Calculated properties

| compound | symmetry | case | theory | remark | result | experiment |
|---|---|---|---|---|---|---|
| As$_5$AuSr$_8$ | I-4 | C$_{i}^{0}$, 28-atom supercell | RS-DDH | - | calculated largest energy gap near the Fermi level 0.872 eV; calculated energy gap between occupied and unoccupied states 0.872 eV | - |
| Cd$_5$S$_3$Te$_2$ | Cm | S$_{Cd}^{0}$ (site 4 of 5), 30-atom supercell | HISS | - | calculated largest energy gap near the Fermi level 1.872 eV; calculated energy gap between occupied and unoccupied states 1.872 eV | CdS0.6Te0.4 (alloy): optical gap 1.54 eV (film, direct allowed transition, Tauc plot) |
| MgLa2GeO6 | R-3 | Bi substituting for Ge, 1 in 7 | HISS | - | calculated largest energy gap near the Fermi level 3.164 eV; calculated energy gap between occupied and unoccupied states 1.782 eV; total spin magnetic moment of the cell 1 μ_B; maximum local spin moment 0.216 μ_B | - |
| Ba4SSe3 | Pmmm | Br substituting for S, 1 in 4 | r²SCAN+D3(BJ) | - | calculated largest energy gap near the Fermi level 2.351 eV; calculated energy gap between occupied and unoccupied states 0.000 eV | - |
| Ca$_3$MgO$_4$ | P4/mmm | V$_{O}^{0}$ (next to 2 Ca and 4 Mg), 32-atom supercell | HSE06 | - | calculated largest energy gap near the Fermi level 2.781 eV; calculated energy gap between occupied and unoccupied states 1.740 eV | - |
| orthorhombic InLaO$_3$ | - | Ga$_{In}$, 12.5% Ga substitution | HSE06 | - | calculated largest energy gap near the Fermi level 4.414 eV; calculated energy gap between occupied and unoccupied states 4.414 eV | - |
| F$_4$H$_5$InNO | P-1 | V$_{F}^{0}$ (site 1 of 4), 24-atom supercell | GW (G₀W₀@r²SCAN) | - | calculated largest energy gap near the Fermi level 3.142 eV; calculated energy gap between occupied and unoccupied states 2.727 eV | - |
| scheelite-type MoO$_4$Sr | I4$_1$/a | Rh$_{Mo}$, 25% Rh substitution | LDA | doubtful | calculated largest energy gap near the Fermi level 1.334 eV | - |
| CaH$_2$O$_2$-II | - | - | Hartree-Fock | - | calculated largest energy gap near the Fermi level 14.96 eV; calculated energy gap between occupied and unoccupied states 14.96 eV | - |
| FeSO4 | Pmn21 | - | r²SCANh | not the ground state | calculated largest energy gap near the Fermi level 2.915 eV; calculated energy gap between occupied and unoccupied states 2.915 eV; maximum local spin moment 3.607 μ_B | FeSO4 (orthorhombic, Cmcm): ordered moment 4.1 μB (for Fe, 4.2 K) |
| Al$_{19}$Ga$_4$InP$_{12}$Sb$_{12}$ | Cm | - | PBEsol | - | calculated largest energy gap near the Fermi level 0.429 eV; calculated energy gap between occupied and unoccupied states 0.429 eV | - |
| AsBe$_2$Ge$_2$P$_3$ | C2 | Ga$_{Be}$, on 1 of 8 sublattice sites | HSE06 | - | calculated largest energy gap near the Fermi level 1.391 eV; calculated energy gap between occupied and unoccupied states 0.000 eV | - |
| CsCuNa$_2$O$_2$ | I4/mmm | - | r2SCAN | - | calculated largest energy gap near the Fermi level 2.354 eV; calculated energy gap between occupied and unoccupied states 2.354 eV | - |
| PbSnO3 | C2/c | - | r²SCAN+rVV10 | - | calculated largest energy gap near the Fermi level 2.243 eV; calculated energy gap between occupied and unoccupied states 2.243 eV | PbSnO3 (Fd-3m): band gap 2.8 eV (powder, UV-vis diffuse reflectance) |
| Bi$_2$Se$_2$Te | - | two-dimensional crystal | PBEsol | - | calculated largest energy gap near the Fermi level 0.884 eV; calculated energy gap between occupied and unoccupied states 0.884 eV | - |
| natisite-type GeNa$_2$O$_5$Ti | - | V$_{Ti}^{0}$, 36-atom supercell | r2SCAN | doubtful | calculated largest energy gap near the Fermi level 2.978 eV | - |